Calculated properties

With GGA-PBEsol, we obtain for ZnZrF<sub>6</sub> [R-3, No. 148] (-1.6% uniaxial strain along [0001]) a computed band gap of 6.28 eV.
With HSE06, we obtain for ZrTi2S2Se4 [C2] a computed band gap of 0.59 eV.
With SCAN, we obtain for Ca<sub>4</sub>ZnAl [P4/mmm, No. 123] a computed band gap of 0.00 eV.
Calculations on Rb<sub>2</sub>HgSiSe<sub>4</sub> [I-42m, No. 121] (on the lattice of K2HgSiSe4) with HISS yield a computed band gap of 3.31 eV.
Calculations on FeS [P6<sub>3</sub>/mmc, No. 194] with HSE06 (remark: doubtful) yield a computed band gap of 1.06 eV. When FeS (hexagonal troilite, P-62c) is measured, the band gap is 0.04 eV.
With mBJ, we obtain for palmierite-type Sr<sub>3</sub>V<sub>2</sub>O<sub>8</sub> (-3.6% biaxial strain in the (0001) plane) a computed band gap of 4.42 eV. Experiment gives unstrained Sr3V2O8 (rhombohedral, R-3m) an optical gap of 3.85 eV (fundamental absorption boundary, optical absorption).
With WC, we obtain for TiPdAu [I4mm, No. 107] a computed band gap of 0.00 eV.
With rev-vdW-DF2, we obtain for Ni<sub>5</sub>SbTe<sub>2</sub> [I4/mmm, No. 139] (at 8 GPa) a computed band gap of 0.00 eV.
With r2SCAN+rVV10, we obtain for NaMgP [R-3m, No. 166] a computed band gap of 2.00 eV.
With HSE06, we obtain for Ta<sub>3</sub>Mo<sub>3</sub>Sb<sub>2</sub> [R32, No. 155] (on the lattice of V3Mo3Sb2) a computed band gap of 0.00 eV.
With GGA-PBEsol, we obtain for Cs<sub>2</sub>PbZn<sub>2</sub>S<sub>4</sub> [C2/m, No. 12] a computed band gap of 1.51 eV.
Calculations on CuAsN<sub>2</sub> [I-42d, No. 122] (on the lattice of CuPN2) with SCAN yield a computed band gap of 0.96 eV.
Calculations on Be3HgTe4 [P-43m] with LDA yield a computed band gap of 0.95 eV.
With GGA-PBEsol, we obtain for WAlO<sub>4</sub> [Cmmm, No. 65] a computed band gap of 0.00 eV.
With PBEsol+U, we obtain for LuKO<sub>2</sub> [R-3m, No. 166] a computed band gap of 0.80 eV.
With HSE06, we obtain for LiGaH [R-3m] a computed band gap of 0.89 eV.
Calculations on BiSb3P4Se4 [P1] with r2SCAN+D3(BJ) yield a computed band gap of 0.99 eV.
Calculations on BaIrNiCu [R3m, No. 160] (+1.6% biaxial strain in the (0001) plane, other dimensions held) with HSE06 yield a computed band gap of 0.00 eV.
Calculations on Cs<sub>2</sub>SiGeH<sub>6</sub> [Pm, No. 6] (on the lattice of Rb2SiGeH6) with SCAN+rVV10 yield a computed band gap of 2.00 eV.
With HSE12s, we obtain for LiBa<sub>2</sub>CuSb<sub>2</sub> [P-6m2, No. 187] a computed band gap of 0.79 eV.
With r²SCAN, we obtain for Pt2Al [Fm-3m] (on the lattice of Au2Al) a computed band gap of 0.00 eV.
With HSE06, we obtain for RbK3Ag4Se4 [I4mm] a computed band gap of 1.37 eV.
Calculations on BaSr<sub>2</sub>Ca<sub>2</sub>O<sub>5</sub> [C2/m, No. 12] with r2SCAN0 yield a computed band gap of 5.49 eV.
With LDA, we obtain for SrMgSF<sub>2</sub> [P4mm, No. 99] a computed band gap of 3.03 eV.
With PBE0-1/3, we obtain for Ge5SnS5Te [P3m1] a computed band gap of 1.26 eV.
Calculations on LiAgSe [Cmme, No. 67] (on the lattice of LiAgS) with r2SCAN-L yield a computed band gap of 1.67 eV.
Calculations on Sn<sub>4</sub>S<sub>2</sub>Se<sub>5</sub>Te [P3m1, No. 156] with r2SCAN+rVV10 yield a computed band gap of 0.00 eV.
With DD-RSH-CAM, we obtain for AcCuOTe [P4/nmm, No. 129] (-1% biaxial strain in the (001) plane) a computed band gap of 2.69 eV.
With HISS, we obtain for CsAcTeSe [R3m, No. 160] (+1% uniaxial strain along [11-20]) a computed band gap of 2.96 eV.
Calculations on MgZnO2 [R3m] (-4.5% uniaxial strain along [11-20], other dimensions held) with SCAN yield a computed band gap of 2.16 eV. Experimentally, Mg0.5Zn0.5O (alloy) has a band gap of 4.5 eV (film, metastable solid solution).
With r2SCAN+SOC, we obtain for PdPtH<sub>6</sub> [R-3, No. 148] a computed band gap of 0.00 eV.
With HISS, we obtain for Ni<sub>3</sub>In<sub>2</sub>Sb [P6/mmm, No. 191] a computed band gap of 0.00 eV.